anosovite-type Ta$_{3}$N$_{5}$ by vdW-DF-cx => a-axis lattice constant 3.885 angstrom, length of lattice vector b 10.242 angstrom, lattice parameter c 10.257 angstrom [measured: a = 3.893, b = 10.264, c = 10.264 Å (diffraction, on the paper's own axes)]
rocksalt CsH in Fm$\bar{3}$m by rVV10 => a-axis lattice constant 6.272 angstrom [measured: a = 6.39 Å (rock salt)]
SnTl$_{2}$S$_{3}$ in C2/m by B3LYP => a-axis lattice constant 25.281 angstrom, length of lattice vector b 3.963 angstrom, lattice parameter c 7.770 angstrom, lattice angle β 90.09 deg
andradite (Fe$_{2}$Ca$_{3}$Si$_{3}$O$_{12}$) by PBEsol => a-axis lattice constant 12.043 angstrom [measured: a = 12.048 Å (garnet, 298 K, X-ray diffraction)]
Ti$_{4}$O$_{7}$ in P$\bar{1}$ by revPBE => a-axis lattice constant 5.662 angstrom, length of lattice vector b 7.001 angstrom, lattice parameter c 7.216 angstrom, α 64.19 deg, lattice angle β 70.98 deg, γ 74.96 deg [measured: a = 5.593 Å (X-ray diffraction, on the paper's own axes)]
B33 PtHf by rVV10 => a-axis lattice constant 3.419 angstrom, length of lattice vector b 10.424 angstrom, lattice parameter c 4.351 angstrom
MnP-type CoP by optB86b-vdW => a-axis lattice constant 5.052 angstrom, length of lattice vector b 3.260 angstrom, lattice parameter c 5.518 angstrom [measured: a = 5.08, b = 3.28, c = 5.59 Å (powder X-ray diffraction, on the paper's own axes)]
GdPd in Cmcm by r2SCANh => a-axis lattice constant 3.808 angstrom, length of lattice vector b 10.645 angstrom, lattice parameter c 4.525 angstrom [measured: a = 3.736, b = 10.55, c = 4.548 Å (diffraction, on the paper's own axes)]
Zr$_{2}$Ba$_{3}$S$_{7}$ in P4$_{2}$/mnm by vdW-DF2 => a-axis lattice constant 7.276 angstrom, lattice parameter c 25.943 angstrom [measured: a = 7.079, c = 25.437 Å (n=2 Ruddlesden-Popper, with octahedral rotation, single crystal, single-crystal X-ray diffraction)]
AuYGe in P6$_{3}$mc by BLYP => a-axis lattice constant 4.536 angstrom, lattice parameter c 7.592 angstrom [measured: a = 4.41, c = 7.309 Å (diffraction)]
orthorhombic RhGe by B3LYP => a-axis lattice constant 5.702 angstrom, length of lattice vector b 3.424 angstrom, lattice parameter c 6.468 angstrom [measured: a = 5.7, b = 3.25, c = 6.48 Å (diffraction, on the paper's own axes)]
IrSi$_{3}$ in P6$_{3}$mc by vdW-DF-cx => a-axis lattice constant 4.766 angstrom, lattice parameter c 6.288 angstrom [measured: a = 4.35, c = 6.63 Å (hexagonal)]
MgBaF$_{4}$ in Cmc2$_{1}$ by PBEsol => a-axis lattice constant 4.091 angstrom, length of lattice vector b 14.568 angstrom, lattice parameter c 5.823 angstrom [measured: a = 4.119, b = 14.463, c = 5.812 Å (10 K, synchrotron powder diffraction, on the paper's own axes)]
CdIn2S4 in Fd-3m by AM05 => a-axis lattice constant 10.869 angstrom [measured: a = 10.797 Å (spinel)]
vacancy-ordered double perovskite SnCs$_{2}$Br$_{6}$ by PBE => a-axis lattice constant 11.257 angstrom [measured: a = 10.77 Å (powder, diffraction)]
B2 TiOs in Pm-3m by rev-vdW-DF2 => a-axis lattice constant 3.078 angstrom [measured: a = 3.081 Å (B2)]